Simulation summary

- Ti2GeSiO8 in C2/m: r2SCAN meta-GGA volumetric mass density 4.719 g/cm^3, average distance from each atom to its closest neighbor 1.843 Å, length of lattice vector a 8.937 Å, length of lattice vector b 5.701 Å, lattice constant c 4.482 Å, conventional unit cell angle β 90.36 deg
- ScAs (scandium arsenide) in Fm-3m, on the lattice of YAs: BLYP computed E_g 0.0 eV; vs experiment: unstrained ScAs (Fm-3m): band gap 0 eV (metallic, no gap)
- Ti3VO8 (titanium vanadium oxide) in Cm: r2SCAN meta-GGA (remark: doubtful) reciprocal of the direction-averaged inverse hole effective mass 4.696 m0
- MnLaSbO in P4/nmm, on the lattice of LaZnSbO: DFT (PBE) magnetic moment 0.9 μB/atom